Computed values

We ran rev-vdW-DF2 on CsAuCl<sub>3</sub> [I4/mcm] and found that its calculated E<sub>g</sub> is 0.00 eV. We ran r2SCAN+rVV10 on BaCd<sub>2</sub>I<sub>6</sub> [Pmmn] and found that its density ρ is 4.85 g/cm3 and its E<sub>coh</sub> is 2.61 eV per atom. We ran r2SCAN+rVV10 on NaICl2 [R-3m] and found that its calculated E<sub>g</sub>^dir is 1.51 eV. When Tl4Ca2O3 [P-3m1] is calculated with r2SCAN, the E<sub>f</sub> is -1.63 eV per atom. When YbNiZnSi<sub>2</sub> [I-4m2] is calculated with r2SCAN, the ρ<sub>ph</sub>(300 K) along the best-conducting direction (r2SCAN) is 9.62 micro-ohm cm, the resistivity anisotropy ρ<sub>max</sub>/ρ<sub>min</sub> (r2SCAN) is 1.17, the phonon contribution to the resistivity at 77 K (Ziman formula, r2SCAN meta-GGA) is 1.51 micro-ohm cm, the phonon-limited (1/ρ)(dρ/dT) at room temperature from r2SCAN is 0.38 % per K, the r2SCAN Drude scattering time τ at room temperature is 26.7 fs and the ħω_p (r²SCAN) is 4.15 eV. When Tl<sub>2</sub>Ag<sub>2</sub>ThTe<sub>4</sub> [C2/m] is calculated with r2SCAN+rVV10, the static k value is 23.0. We ran r2SCAN on L10 CoPd and found that its E<sub>f</sub> is 0.06 eV per atom. We ran r2SCAN on perovskite Sc<sub>3</sub>AlN and found that its line resistivity at 8 nm linewidth and 300 K (square cross-section, r2SCAN) is 55.1 micro-ohm cm. When Na<sub>3</sub>AsO<sub>2</sub>S<sub>2</sub> [Cm] is calculated with r2SCAN+rVV10, the density ρ is 2.65 g/cm3, the energy relative to the most stable decomposition products is 45 meV/atom and the E<sub>coh</sub> is 3.68 eV per atom. When rutile-type zirconium(IV) oxide [P4<sub>2</sub>/mnm] (temperature: 600) is calculated with Boltzmann equation in r2SCAN, the mean phonon thermal conductivity at 600 K calculated with the r2SCAN functional is 8.6 W/m·K. When RaSr [Pm-3m] is calculated with r2SCAN, the net magnetic moment μ is 0.00 Bohr magnetons per atom. When GeCN2 [P2/c] is calculated with r2SCAN with independent particles and HSE06's gap, where absorption reaches 1 per μm (remark: by direct transitions alone, 0.36 eV above the indirect gap), the threshold energy hν for an absorption coefficient of 1 per micron is 2.97 eV. We ran r2SCAN on tetragonal RbK3BH4 [P-4m2, #115] and found that its bulk resistivity at room temperature is 16.5 micro-ohm cm. We ran r2SCAN on Pt<sub>5</sub>InSi [P4/mmm] and found that its bulk resistivity at room temperature is 15.7 micro-ohm cm. When Mo3Ir4Sn8 [P-3m1] is calculated with r2SCAN, the calculated E<sub>g</sub> is 0.00 eV. We ran HSE06 on TlPbF<sub>3</sub> [R3c] and found that its calculated E<sub>g</sub>^dir is 4.89 eV. When BaAlGe [P6<sub>3</sub>/mmc] is calculated with PET-MAD, harmonic (on a structure that the potential relaxed and DFT didn't), the frequency of the softest zone-centre optic mode with a machine-learning interatomic potential (negative when imaginary) is 27 cm⁻¹, the maximum phonon frequency at Γ from a machine-learned interatomic potential (no NAC) is 341 cm⁻¹, the lowest cell-doubling zone-boundary phonon frequency (MLIP, imaginary modes shown as negative) is 40 cm⁻¹, the most negative phonon frequency (MLIP, 0 if no imaginary modes) is 0 cm⁻¹, the maximum phonon frequency (machine-learning potential) is 341 cm⁻¹ and the average vibrational frequency calculated with a machine-learned force field is 148 cm⁻¹. Experimentally, NbC (Fm-3m) has a volume of 11.16 Å³/atom (diffraction). We ran r2SCAN on rock salt columbium carbide [Fm-3m] and found that its volume is 11.3 Å³ per atom. We ran PBEsol on LiPd2Zn [Fm-3m] and found that its net magnetic moment μ is 0.00 Bohr magnetons per atom. When LiMgIn<sub>5</sub> [P4/mmm] is calculated with r2SCAN, the elastic shear modulus is 8 GPa and the Young's modulus E is 22 GPa. When K4Zn4BiP3 [Pmm2] is calculated with r2SCAN, the calculated E<sub>g</sub> is 0.10 eV. We ran PBEsol on WNiIr<sub>2</sub> [Cmcm] and found that its E<sub>f</sub> is -0.24 eV per atom. When LaFe3CoP12 [R-3] is calculated with r2SCAN, the net magnetic moment μ is 0.00 Bohr magnetons per atom. When CdIn2Te4 [I-42m] is calculated with r2SCAN+rVV10, the calculated Kane energy at the minimum direct band gap is 4.64 eV and the calculated absorption onset relative to the band gap is 0.16 eV.